DFT results

formula & symmetry & system & expt. & functional & result \\
\hline
ZnAl$_{2}$O$_{4}$ spinel & - & [001] axis strained uniaxially by +0.8% & unstrained ZnAl2O4 (gahnite, Fd-3m): density = 4.62 g/cm³ (298 K, specific gravity) & DFT-PBEsol & ρ 4.575 g/cc; mean NN distance 1.921 Å; shortest O–neighbor distance in the first coordination shell 1.917 Å; maximum first-shell bond length around oxygen 1.951 Å; average lateral strain -0.280 % \\
zinc-blende GaP & F-43m & -2.4% biaxial strain in the (001) plane & unstrained GaP (F-43m): density = 4.13 g/cm³ (theoretical density) & DFT-PBEsol & ρ 4.277 g/cc; mean NN distance 2.334 Å; shortest Ga–neighbor distance in the first coordination shell 2.334 Å; maximum first-shell bond length around gallium 2.334 Å; out-of-plane strain ε$_{⊥}$ for the (001) orientation 2.068 % \\
cubic Li$_{3}$Bi & - & - & density = 5.03 g/cm³ (cubic, X-ray), a = 6.71 Å (DO_3) & DFT (r2SCAN) & ρ 5.116 g/cc; mean NN distance 2.893 Å; length of lattice vector a 6.682 Å; average distance from Bi to its 8 nearest neighbors 2.893 Å \\
CdBeSSe & #156 & - & - & DFT-PBEsol & ρ 4.675 g/cc; mean NN distance 2.233 Å; length of lattice vector a 3.842 Å; lattice parameter c 6.458 Å; ⟨d$_{NN}$⟩ (Be site, 4-fold coordination) 2.258 Å \\
Tl$_{2}$SiF$_{6}$ & #225 & - & density = 5.72 g/cm³, a = 8.568 Å (cubic) & DFT-PBEsol & ρ 6.175 g/cc; mean NN distance 1.997 Å; length of lattice vector a 8.399 Å; ⟨d$_{NN}$⟩ (Tl site, 12-fold coordination) 2.995 Å \\
GaAl$_{3}$Sb$_{4}$ & #156 & - & - & DFT-PBEsol & ρ 4.543 g/cc; mean NN distance 2.661 Å; length of lattice vector a 4.340 Å; lattice parameter c 14.29 Å; ⟨d$_{NN}$⟩ (Sb site, 4-fold coordination) 2.665 Å \\
Sc2Fe & I4/mcm & - & - & DFT-PBEsol & ρ 4.532 g/cc; mean NN distance 2.668 Å; length of lattice vector a 6.170 Å; lattice parameter c 5.612 Å; ⟨d$_{NN}$⟩ (Sc site, 4-fold coordination) 2.668 Å \\
B2 RuAl & - & [110] axis strained uniaxially by +0.8% & unstrained RuAl (CsCl type (B2), Pm-3m): density = 7.87 g/cm³ (theoretical density) & DFT-PBEsol & ρ 8.037 g/cc; mean NN distance 2.573 Å; shortest Al–neighbor distance in the first coordination shell 2.573 Å; maximum first-shell bond length around aluminum 2.588 Å; average lateral strain -0.208 % \\
ScAlN$_{2}$ & #156 & - & - & DFT-PBEsol & ρ 3.382 g/cc; mean NN distance 1.952 Å; length of lattice vector a 3.305 Å; lattice parameter c 10.38 Å; ⟨d$_{NN}$⟩ (Al site, 4-fold coordination) 1.950 Å \\
Li$_{2}$CuGe & #216 & - & - & DFT-PBEsol & ρ 4.895 g/cc; mean NN distance 2.547 Å; length of lattice vector a 5.883 Å; ⟨d$_{NN}$⟩ (Ge site, 8-fold coordination) 2.547 Å \\
VAlB & #63 & - & - & DFT-PBEsol & ρ 4.560 g/cc; mean NN distance 2.085 Å; length of lattice vector a 3.061 Å; cell length b 14.11 Å; lattice parameter c 2.992 Å; ⟨d$_{NN}$⟩ (V site, 6-fold coordination) 2.250 Å \\
Rb$_{3}$NbO$_{8}$ & #121 & - & a = 7.061, c = 8.063 Å (single crystal, single-crystal X-ray diffraction) & DFT-PBEsol & ρ 4.004 g/cc; mean NN distance 1.860 Å; length of lattice vector a 7.058 Å; lattice parameter c 7.947 Å; ⟨d$_{NN}$⟩ (Nb site, 8-fold coordination) 2.031 Å \\
CuAl$_{5}$ & #10 & - & - & DFT-PBEsol & ρ 3.604 g/cc; mean NN distance 2.702 Å; length of lattice vector a 4.840 Å; cell length b 2.765 Å; lattice parameter c 6.840 Å; conventional unit cell angle β 92.41 deg \\
Ti$_{4}$C$_{3}$N & #221 & - & - & DFT-PBEsol & ρ 5.156 g/cc; mean NN distance 2.134 Å; length of lattice vector a 4.269 Å; average distance from C to its 6 nearest neighbors 2.134 Å; average distance from N to its 6 nearest neighbors 2.134 Å \\
Li$_{2}$CuSb & #216 & - & - & DFT-PBEsol & ρ 5.429 g/cc; mean NN distance 2.705 Å; length of lattice vector a 6.246 Å; ⟨d$_{NN}$⟩ (Sb site, 8-fold coordination) 2.705 Å \\
La$_{2}$Se$_{3}$ & #164 & - & La2Se3 (I-43d): density = 6.32 g/cm³ & DFT-PBEsol & ρ 5.922 g/cc; mean NN distance 2.971 Å; length of lattice vector a 4.821 Å; lattice parameter c 7.172 Å; d$_{avg}$ (Se site to first-shell neighbours) 3.064 Å \\